NaCrSe$_{2}$ in R-3m, rhombohedral by r2SCAN (remark: doubtful) → calculated max. energy gap near E$_{F}$ 1.078 eV, calculated energy separation between the highest filled and lowest empty states 1.078 eV
CrReO$_{4}$ in P-43m, cubic by PBEsol → a 4.319 Å
AgIn$_{2}$ (10-11) in P-3m1, trigonal, 5.4-Å-thick slab by MACE-MPA-0 (machine-learned potential) → surface energy 0.46 J/m^2
tau-Ni$_{23}$B$_{6}$, neutral Ni self-interstitial, 29-site supercell by r2SCAN → net μ$_{spin}$ per cell 5.002 μ_B, maximum atom-resolved spin moment 0.714 μ_B
Sn$_{3}$PtSe$_{4}$S$_{4}$ in C2/m, monoclinic by PBE (remark: doubtful: it includes the strain energy of another functional's geometry) → formation energy -0.36 eV atom⁻¹
AgCuS in Cmcm, orthorhombic by PBE → average volume per atom 19.3 Å^3/atom [measured: volume = 18.00 Å³/atom (diffraction)]
KCNS in Pbcm, P substituting for N, 1 in 8 by PBEsol → substitution energy E$_{sub}$ 1.83 eV
InGa3Te2S2 in P3m1, neutral Ga-on-Te antisite (site 2 of 2), 32-atom cell, from the pure elements by PBE+D3(BJ) (remark: doubtful) → ΔE$_{f}$ 1.90 eV
ordered BaHg$_{0.5}$Zn$_{0.5}$O$_{2}$ in P4/mmm, tetragonal, neutral Hg vacancy, +2% biaxial strain in the (001) plane of the ordered structure, 32-atom supercell by PBE → average nearest-neighbor outward relaxation at the defect site 0.452 Å, maximum atomic displacement in the host lattice 0.452 Å
PdIn in Pm-3m, cubic, Ag substituting for In, 1 out of 16 by PBEsol → a 3.240 Å, doped-site bond distance d$_{avg}$, averaged over the 8 nearest neighbours 2.870 Å, relative change in mean atomic volume -0.705 %
Si, neutral Si self-interstitial, 32-atom supercell, referenced to the pure elements by PBE → ΔE$_{f}$ 3.75 eV
lutetium yttrium aluminum oxide LuYAl2O6 in Imm2, neutral V_Al defect, 40-atom cell by PBE → net μ$_{spin}$ per cell 3 μ_B, maximum atom-resolved spin moment 0.392 μ_B
ordered Sn$_{0.5}$Ge$_{0.5}$Te$_{0.25}$Se$_{1.75}$, freestanding sheet by HSE06 (remark: doubtful) → conduction band minimum below the vacuum level 5.60 eV
Fe$_{2}$PtNi$_{9}$ in P-3m1, trigonal by SevenNet-0 (machine-learned potential) → formation energy -0.02 eV atom⁻¹
PbSb2Te4 in R-3m, P substituting for Te (3-fold site), 1 in 16 by LDA → substitution energy E$_{sub}$ 0.91 eV
PtCu$_{2}$Al$_{2}$ (001) in C2/m, monoclinic, 4.5-Å-thick slab by PBE → surface energy 1.50 J/m^2
3R-WS$_{2}$ by HSE06@PBE → calculated direct gap E$_{g}$,dir 2.368 eV [measured: smallest direct gap = 2.06 eV (3R, 77 K, A exciton transition energy, exciton binding not added)]
ordered PdGe$_{0.5}$Si$_{0.5}$ (100) in P2$_{1}$, monoclinic, 9.9-Å-thick slab by PBE → work function φ 4.42 eV
ThNiIn in P-62m, hexagonal by r2SCAN → average volume per atom 21.4 Å^3/atom
ordered PbHf$_{0.25}$Zr$_{0.25}$Ti$_{0.5}$O$_{3}$ in I4mm, tetragonal by LDA+U → average volume per atom 13.0 Å^3/atom
LuF$_{3}$ (11-20) in P-3m1, trigonal, 3.9-Å-thick slab by PBE → conduction band minimum below the vacuum level 2.33 eV
Mg8SiGe3 in Pm-3m, In substituting for Mg, 1 in 16 by PBE (remark: doubtful) → substitution energy E$_{sub}$ 0.82 eV
ordered Hf$_{0.5}$Zr$_{0.5}$S$_{2}$ in P-3m1, trigonal, Cl substituting for S (site 2 of 4), 1 out of 24 by PBE+D3(BJ) → a 3.609 Å, c-axis length 23.00 Å, doped-site bond distance d$_{avg}$, averaged over the 3 nearest neighbours 2.678 Å, relative change in mean atomic volume -0.106 %
ordered Sn$_{0.5}$Ge$_{0.25}$Si$_{0.25}$O$_{2}$ in P2, monoclinic by r2SCAN+D3(BJ) → calculated max. energy gap near E$_{F}$ 2.795 eV, calculated energy separation between the highest filled and lowest empty states 2.795 eV